DFT results

Ti2AlC MAX phase | r2SCAN meta-GGA | shear modulus 123 GPa | Young's modulus 289 GPa; vs experiment: shear modulus = 118.8 GPa (300 K, resonant ultrasound spectroscopy), Young's modulus = 277 GPa (MAX phase)
ZnInGeN3 (P61) | r2SCAN meta-GGA | volume 12.6 Å³ per atom